Simulation summary

* TaNbW2Co8 (space group No. 156): GGA-PBEsol average volume per atom 11.9 Å^3/atom
* Pt5SnSb (space group No. 123), 6 GPa: r²SCAN average volume per atom 17.1 Å^3/atom
* Sr2CuF6 (space group No. 64), -1% uniaxial deformation along [100]: PET-OMat-S (machine-learned potential) average volume per atom 15.5 Å^3/atom; vs experimental value: unstrained Sr2CuF6 (Cmce): volume = 14.88 Å³/atom (diffraction)
* K2MgC2O6 (space group No. 166): r²SCAN average volume per atom 12.0 Å^3/atom